{"formula": "ZnAl2O4", "sg": "Fd-3m", "case": "on the lattice of ZnGa2O4", "xc": "DFT (PBE)", "Poisson's ratio (Hill)": 0.206, "longitudinal acoustic velocity (polycrystalline average) [km/s]": 7.625, "transverse sound velocity v_t of the polycrystalline aggregate [km/s]": 4.638, "elastic Debye temperature θ_D [K]": 689.5}
{"formula": "Cr", "sg": "Im-3m", "measured": "Poisson's ratio = 0.21 (polycrystal, 295 K), longitudinal speed of sound = 6850 m/s, or 6.85 km/s (A2 (bcc), 323 K), transverse speed of sound = 4005 m/s (293 K), Debye temperature = 630 K (low-temperature value)", "xc": "DFT (PBE)", "Poisson's ratio (Hill)": 0.296, "longitudinal acoustic velocity (polycrystalline average) [km/s]": 7.637, "transverse sound velocity v_t of the polycrystalline aggregate [km/s]": 4.109, "elastic Debye temperature θ_D [K]": 604.0}
{"formula": "fcc iron", "measured": "Fe (Im-3m): longitudinal speed of sound = 5950 m/s (293 K), transverse speed of sound = 3240 m/s, or 3.24 km/s (298 K, Armco iron), Debye temperature = 457 K (calorimetric, from low-temperature heat capacity); Fe (α, bcc, Im-3m): Poisson's ratio = 0.28", "xc": "DFT (PBE)", "remark": "not the ground state", "Poisson's ratio (Hill)": 0.229, "longitudinal acoustic velocity (polycrystalline average) [km/s]": 6.710, "transverse sound velocity v_t of the polycrystalline aggregate [km/s]": 3.979, "elastic Debye temperature θ_D [K]": 598.2}
{"formula": "zinc-blende BeS", "sg": "F-43m", "xc": "DFT (PBEsol)", "Poisson's ratio (Hill)": 0.222, "longitudinal acoustic velocity (polycrystalline average) [km/s]": 8.771, "transverse sound velocity v_t of the polycrystalline aggregate [km/s]": 5.241, "elastic Debye temperature θ_D [K]": 713.5}
{"formula": "zinc-blende gallium bismuthide", "xc": "DFT (PBEsol)", "Poisson's ratio (Hill)": 0.285, "longitudinal acoustic velocity (polycrystalline average) [km/s]": 3.093, "transverse sound velocity v_t of the polycrystalline aggregate [km/s]": 1.695, "elastic Debye temperature θ_D [K]": 177.7}
{"formula": "cubic diamond (carbon)", "measured": "Poisson's ratio = 0.07 (diamond, indenter), Vickers hardness = 10000 kgf/mm² (diamond, natural), longitudinal speed of sound = 18.108 km/s (cubic, 298 K, quasi-isotropic), transverse speed of sound = 12300 m/s (diamond), Debye temperature = 2230 K (diamond, limit as T approaches 0 K)", "xc": "DFT (r2SCAN)", "Poisson's ratio (Hill)": 0.071, "empirical Vickers hardness estimate [GPa]": 82.73, "longitudinal acoustic velocity (polycrystalline average) [km/s]": 18.33, "transverse sound velocity v_t of the polycrystalline aggregate [km/s]": 12.46, "elastic Debye temperature θ_D [K]": 2271}
{"formula": "ThRh2", "sg": "Fd-3m, cubic", "xc": "DFT (PBEsol)", "Poisson's ratio (Hill)": 0.360, "longitudinal acoustic velocity (polycrystalline average) [km/s]": 4.382, "transverse sound velocity v_t of the polycrystalline aggregate [km/s]": 2.051, "elastic Debye temperature θ_D [K]": 262.6}
{"formula": "antifluorite rubidium telluride", "xc": "DFT (PBE)", "Poisson's ratio (Hill)": 0.293, "longitudinal acoustic velocity (polycrystalline average) [km/s]": 2.456, "transverse sound velocity v_t of the polycrystalline aggregate [km/s]": 1.330, "elastic Debye temperature θ_D [K]": 117.6}
{"formula": "cubic Laves phase SrPd2", "sg": "Fd-3m", "xc": "DFT (PBEsol)", "Poisson's ratio (Hill)": 0.326, "longitudinal acoustic velocity (polycrystalline average) [km/s]": 4.171, "transverse sound velocity v_t of the polycrystalline aggregate [km/s]": 2.120, "elastic Debye temperature θ_D [K]": 262.2}
{"formula": "Si3Ge5", "sg": "P-43m", "xc": "DFT (PBE)", "Poisson's ratio (Hill)": 0.196, "empirical Vickers hardness estimate [GPa]": 8.172, "longitudinal acoustic velocity (polycrystalline average) [km/s]": 5.869, "transverse sound velocity v_t of the polycrystalline aggregate [km/s]": 3.609, "elastic Debye temperature θ_D [K]": 420.9}
{"formula": "cubic GeTiO3", "xc": "DFT (PBEsol)", "Poisson's ratio (Hill)": 0.304, "longitudinal acoustic velocity (polycrystalline average) [km/s]": 7.984, "transverse sound velocity v_t of the polycrystalline aggregate [km/s]": 4.237, "elastic Debye temperature θ_D [K]": 627.7}
{"formula": "lithium arsenide (Li3As)", "sg": "Pm-3m, cubic", "xc": "DFT (PBEsol)", "remark": "doubtful", "Poisson's ratio (Hill)": 0.280, "longitudinal acoustic velocity (polycrystalline average) [km/s]": 4.798}
{"formula": "Cs2IBr", "sg": "Fm-3m, cubic", "xc": "DFT (r2SCAN)", "Poisson's ratio (Hill)": 0.288, "longitudinal acoustic velocity (polycrystalline average) [km/s]": 2.262, "transverse sound velocity v_t of the polycrystalline aggregate [km/s]": 1.234, "elastic Debye temperature θ_D [K]": 115.1}
{"formula": "zinc-blende gallium antimonide", "measured": "Poisson's ratio = 0.3 (sphalerite), Knoop hardness = 4.48 GPa (sphalerite, varies by 0.27 GPa with indenter orientation), longitudinal speed of sound = 4.3 km/s, transverse speed of sound = 2.52 km/s, Debye temperature = 266 K", "xc": "DFT (r2SCAN)", "Poisson's ratio (Hill)": 0.233, "empirical Vickers hardness estimate [GPa]": 5.251, "longitudinal acoustic velocity (polycrystalline average) [km/s]": 4.254, "transverse sound velocity v_t of the polycrystalline aggregate [km/s]": 2.511, "elastic Debye temperature θ_D [K]": 270.1}
{"formula": "La3Pb", "sg": "Pm-3m, cubic", "xc": "DFT (r2SCAN)", "Poisson's ratio (Hill)": 0.287, "longitudinal acoustic velocity (polycrystalline average) [km/s]": 2.991, "transverse sound velocity v_t of the polycrystalline aggregate [km/s]": 1.635, "elastic Debye temperature θ_D [K]": 169.5}
{"formula": "Cd3ZnS4", "sg": "P-43m, cubic", "case": "at the lattice parameters of Cd3ZnSe4", "xc": "DFT-LDA", "Poisson's ratio (Hill)": 0.241, "longitudinal acoustic velocity (polycrystalline average) [km/s]": 4.013, "transverse sound velocity v_t of the polycrystalline aggregate [km/s]": 2.345, "elastic Debye temperature θ_D [K]": 261.2}
{"formula": "barium titanium oxide (BaTiO3)", "sg": "Pm-3m, cubic", "case": "at the lattice parameters of BaTaO3", "measured": "unstrained BaTiO3 (P4mm): Poisson's ratio = 0.3 (ceramic, approximate value), longitudinal speed of sound = 5.47 km/s (thickness mode of piezoelectric plate), transverse speed of sound = 2.9 km/s", "xc": "DFT (PBE)", "Poisson's ratio (Hill)": 0.205, "longitudinal acoustic velocity (polycrystalline average) [km/s]": 6.449, "transverse sound velocity v_t of the polycrystalline aggregate [km/s]": 3.927, "elastic Debye temperature θ_D [K]": 536.3}
{"formula": "cubic perovskite strontium stannate", "xc": "optB88-vdW", "Poisson's ratio (Hill)": 0.226, "longitudinal acoustic velocity (polycrystalline average) [km/s]": 6.515, "transverse sound velocity v_t of the polycrystalline aggregate [km/s]": 3.877, "elastic Debye temperature θ_D [K]": 530.3}
{"formula": "rock-salt scandium mononitride", "measured": "Debye temperature = 721 K", "xc": "DFT (PBE)", "Poisson's ratio (Hill)": 0.189, "longitudinal acoustic velocity (polycrystalline average) [km/s]": 9.814, "transverse sound velocity v_t of the polycrystalline aggregate [km/s]": 6.080, "elastic Debye temperature θ_D [K]": 884.9}
{"formula": "Ba2ZrSnO6", "sg": "Fm-3m, cubic", "xc": "DFT (PBEsol)", "Poisson's ratio (Hill)": 0.251, "longitudinal acoustic velocity (polycrystalline average) [km/s]": 6.509, "transverse sound velocity v_t of the polycrystalline aggregate [km/s]": 3.752, "elastic Debye temperature θ_D [K]": 511.0}
{"formula": "magnesium silicide (Mg2Si)", "sg": "Fm-3m, cubic", "measured": "Poisson's ratio = 0.18, Debye temperature = 398 K", "xc": "DFT (PBE)", "Poisson's ratio (Hill)": 0.168, "longitudinal acoustic velocity (polycrystalline average) [km/s]": 7.692, "transverse sound velocity v_t of the polycrystalline aggregate [km/s]": 4.861, "elastic Debye temperature θ_D [K]": 573.1}
{"formula": "Hf3SnO8", "sg": "P-43m, cubic", "xc": "DFT (PBE)", "Poisson's ratio (Hill)": 0.414, "longitudinal acoustic velocity (polycrystalline average) [km/s]": 5.338, "transverse sound velocity v_t of the polycrystalline aggregate [km/s]": 2.046, "elastic Debye temperature θ_D [K]": 308.5}
{"formula": "barium selenide (BaSe)", "sg": "Fm-3m, cubic", "case": "at the lattice parameters of BaS", "xc": "DFT (PBE)", "Poisson's ratio (Hill)": 0.306, "longitudinal acoustic velocity (polycrystalline average) [km/s]": 4.061, "transverse sound velocity v_t of the polycrystalline aggregate [km/s]": 2.146, "elastic Debye temperature θ_D [K]": 222.3}
{"formula": "half-Heusler ScNiBi", "xc": "PW91", "Poisson's ratio (Hill)": 0.253, "longitudinal acoustic velocity (polycrystalline average) [km/s]": 4.363, "transverse sound velocity v_t of the polycrystalline aggregate [km/s]": 2.507, "elastic Debye temperature θ_D [K]": 303.6}